Calculated properties

At the r2SCAN+rVV10 level, Pb substituting for Al in LaYAl2O6 (R32) (1 in 8) shows a M_tot per cell of 1 μB and a largest local spin magnetic moment μ_spin of 0.147 μB.

According to PBE, TiPtNiAl3 (Amm2, #38) has a density of states within about 0.2 eV of the Fermi energy of 0.511 states/eV per atom.

At the r2SCAN level, Mg2Co (P6222, #180) (remark: doubtful: it includes the strain energy of another functional's geometry) shows a formation energy of 0.08 eV per atom.

At the rev-vdW-DF2 level, HfBr4 (P2/c, #13) shows a formation energy of -1.67 eV per atom. Experimentally, HfBr4 (cubic, Pa-3) has a formation enthalpy of -766.1 kJ/mol (298 K).

According to PBEsol, a (100) slab of LaPd2Sb2 (P4/nmm, #129) (9.3 Å thick) has a density of states within about 0.2 eV of the Fermi energy of 0.542 states/eV per atom.

According to PBE, Li2ClI (R-3m, #166) has a volume per atom of 22.2 A^3/atom.

According to PBEsol, AgIn (P-6m2, #187) has a volume per atom of 19.9 A^3/atom.

At the PBEsol level, the (11-20) surface of GaAlNP (R3m) (5.1 Å film) shows a work function φ of 4.57 eV.

According to SevenNet-l3i5 (machine-learned potential), Ti3MoN2 (Imm2, #44) has a volume per atom of 12.4 A^3/atom.

According to r2SCAN, a neutral Ge-site vacancy (site 4 of 6) in SnGe6Si3 (R3m, #160) (30-atom simulation cell) has an average outward displacement of the defect's nearest neighbors of -0.266 Å and a maximum host-atom displacement of 0.306 Å.

According to LDA, MoRuCoPtSi8 (P2/m) has a crystal density of 6.492 g cm⁻³, a mean NN distance of 2.346 Å, a lattice constant a of 7.278 Å, a length of lattice vector b of 3.579 Å, a c-axis length of 7.403 Å and a β (conventional cell) of 116.3 deg.

At the WC level, a (110) slab of rock-salt BaS (8.9 Å thick) shows an EA of 1.84 eV. When BaS (cubic, Fm-3m) is measured, the electron affinity is 0.84 eV (800 K).

At the PBE level, 6H-ZnS shows a lattice constant a of 3.847 Å and a c-axis length of 18.87 Å. In the lab, it shows a = 3.82, c = 18.71 Å (6H).

At the HSEsol level, a (110) slab of chalcopyrite-type ZnSnSb2 (6.6 Å thick) shows a VBM depth below vacuum of 4.90 eV.

At the MACE-MPA-0 (machine-learned potential) level, Nb2W2S3Se4Te (Cm, #8) (remark: doubtful: it includes the strain energy of another functional's geometry) shows a formation energy of -0.73 eV per atom.

At the MS2 level, a (10-10) slab of wurtzite CdTe (P63mc, #186) (11.9 Å thick) (remark: doubtful: it includes the strain energy of another functional's geometry) shows a surface energy per unit area of 0.24 J m⁻².

At the PBE level, NiAs-type CrSb (P63/mmc, #194) shows a volume per atom of 20.5 A^3/atom. As measured, it has a volume of 19.88 Å³/atom (diffraction).

At the PBEsol level, SnSi2Ge3 (P3m1) (remark: doubtful) shows a density of states within about 0.2 eV of the Fermi energy of 0.064 states/eV per atom.

According to PBEsol, a (100) slab of In5Sb4Bi (Imm2, #44) (4.7 Å thick) has a mean NN distance of 2.797 Å, a separation of the film's two opposite outermost atomic planes of 3.251 Å and a minimum interatomic distance of 2.784 Å.

At the PBEsol level, the (100) surface of CoNiB2 (Pmn21) (4.5 Å film) shows a mean NN distance of 1.915 Å, a separation of the film's two opposite outermost atomic planes of 2.883 Å and a minimum interatomic distance of 1.790 Å.

At the LDA level, a two-dimensional crystal of 1T-HfS2 (P-3m1, #164) (1L nanosheet) shows a VBM depth below vacuum of 6.41 eV.

At the PBE level, InAlN2 (P3m1, #156) shows a calculated largest energy gap near the Fermi level of 0.614 eV and a calculated electronic gap between occupied and empty levels of 0.614 eV. When Al0.5In0.5N (alloy, wurtzite, P63mc) is measured, the optical gap is 2.56 eV (film, sputtered on sapphire, degenerate n-type 10^20-10^21 cm-3, Burstein-Moss shifted).

According to LDA, WSSe (P-3m1, #164) has a volume per atom of 18.3 A^3/atom.

At the revTPSS level, Na replacing K in KCrS2 (R-3m, #166) (1 of 7 replaced) shows a M_tot per cell of 21 μB and a largest local spin magnetic moment μ_spin of 2.991 μB.

According to SevenNet-l3i5 (machine-learned potential), MgCdHg3ZnTe6 (P1, #1) has a B_0 of 36 GPa.

According to PBEsol, In2Ga2As2BiSb (Pm) has a volume per atom of 29.1 A^3/atom.

According to PBEsol, a (100) slab of HfZrN (Pmn21, #31) (4.9 Å thick) has a calculated E_g of 0.00 eV.

At the BLYP level, the neutral Ga self-interstitial in Ga2AlAs3 (Imm2, #44) (30-atom supercell, referenced to the pure elements) (remark: doubtful: it includes the strain energy of another functional's geometry) shows a defect formation energy of 3.17 eV.

According to TPSS, a two-dimensional crystal of InTe (P63/mmc, #194) (3-layer) has a VBM depth below vacuum of 4.92 eV.

At the PBE+D3(BJ) level, TaMoSe4 (Cm) shows a formation energy of -0.74 eV per atom.

According to PBE, GdPd2P2 (I4/mmm, #139) has a lattice constant a of 4.124 Å, a c-axis length of 9.929 Å, a crystal density of 8.497 g cm⁻³, a mean NN distance of 2.502 Å and a minimum interatomic distance of 2.218 Å. In experiments on GdPd2P2 (I4/mmm), a = 4.081, c = 9.858 Å (ThCr2Si2 type, X-ray powder diffraction).

According to RPBE, a neutral Ge-site vacancy in SnGeO4 (Cmmm, #65) (24-atom supercell, referenced to the pure elements) (remark: doubtful: it includes the strain energy of another functional's geometry) has a defect formation energy of 10.62 eV.